Pt2Mo-type MoNi<sub>2</sub> by PBEsol -> computed E<sub>gap</sub> 0.0 eV
SnHf2O6 [C222] by PBE -> computed E<sub>gap</sub> 3.7 eV
rocksalt rubidium fluoride [Fm-3m], (001) slab, 17.2 Å thick by r2SCAN -> computed E<sub>gap</sub> 5.7 eV [experimental value: bulk RbF (Fm-3m): band gap = 10.3 eV]
rocksalt rubidium hydride, (110) slab, 8.4 Å thick by revPBE+D3(BJ) (remark: doubtful) -> computed E<sub>gap</sub> 2.7 eV [experimental value: bulk RbH (Fm-3m): optical gap = 4.91 eV (at an unstated temperature, by optical transmission)]
Cd2Sn2AsP3 [C2] by LDA -> computed E<sub>gap</sub> 0.0 eV
cobalt, (001) slab, approximately 14 Å thick by PBEsol -> computed E<sub>gap</sub> 0.0 eV
HfZr<sub>3</sub>Se<sub>4</sub>S<sub>4</sub> [C2] by HSE06 -> computed E<sub>gap</sub> 0.9 eV
MoTaO<sub>4</sub> [P-42<sub>1</sub>m] by PBEsol -> computed E<sub>gap</sub> 0.0 eV
GaAl<sub>2</sub>P<sub>3</sub> [P3m1], (11-20) slab, 7.8 Å thick by MS2 -> computed E<sub>gap</sub> 1.7 eV
InGa<sub>5</sub>As<sub>6</sub> [P31m], (10-10) slab, 6.1 Å thick by HSE06@PBE -> computed E<sub>gap</sub> 1.5 eV
baddeleyite-type TaNO by PBEsol -> computed E<sub>gap</sub> 1.8 eV [experimental value: band gap = 2.4 eV (powder, diffuse reflectance)]
In<sub>2</sub>AlPAs<sub>2</sub> [Pm] by HSE06@PBE -> computed E<sub>gap</sub> 1.1 eV
tungstenite (tungsten disulfide) [P6<sub>3</sub>/mmc] by LDA -> computed E<sub>gap</sub> 0.9 eV [experimental value: band gap = 1.32 eV (indirect, bulk)]
beta-Ge3N4 [P63/m], (0001) surface, 4.7 Å film by PBE -> computed E<sub>gap</sub> 0.3 eV
zincblende indium nitride, (110) slab, 3.6 Å thick by PBE+D3(BJ) -> computed E<sub>gap</sub> 1.3 eV [experimental value: bulk InN (zincblende, F-43m): band gap = 0.61 eV (direct)]
Pb<sub>2</sub>Ge<sub>2</sub>SSe<sub>2</sub>Te, isolated sheet by HSE06@PBE -> computed E<sub>gap</sub> 1.6 eV
1T-platinum diselenide, isolated sheet, thickness of 3 layers by PBE -> computed E<sub>gap</sub> 0.0 eV [experimental value: PtSe2 (P-3m1): band gap = 0.2 eV (film, 4 layers, 77 K, scanning tunnelling spectroscopy)]
NaCl-type lutetium nitride by RPBE (remark: doubtful: the gap is so narrow that the bands may be crossed or inverted) -> computed E<sub>gap</sub> 0.0 eV [experimental value: band gap = 1.55 eV (rock-salt)]
MgZn<sub>5</sub>O<sub>6</sub> [P-4m2] by r2SCAN -> computed E<sub>gap</sub> 1.5 eV
GaAl<sub>2</sub>As<sub>3</sub> [Imm2], (100) slab, 10.2 Å thick by HSE06@PBE -> computed E<sub>gap</sub> 1.5 eV
HfGe<sub>2</sub>SiO<sub>8</sub> [Pmmm] by HSE06 -> computed E<sub>gap</sub> 3.4 eV
ordered Cd0.5Mg0.5Cl2 [#12], two-dimensional structure, 2 layers by PBE0 -> computed E<sub>gap</sub> 6.3 eV
zincblende boron nitride by GLLB-SC -> computed E<sub>gap</sub> 6.6 eV [experimental value: band gap = 6.4 eV (zincblende, 300 K, indirect)]
Zr<sub>3</sub>SiGe<sub>2</sub>N<sub>8</sub> [C2] by PBE0@PBE -> computed E<sub>gap</sub> 3.5 eV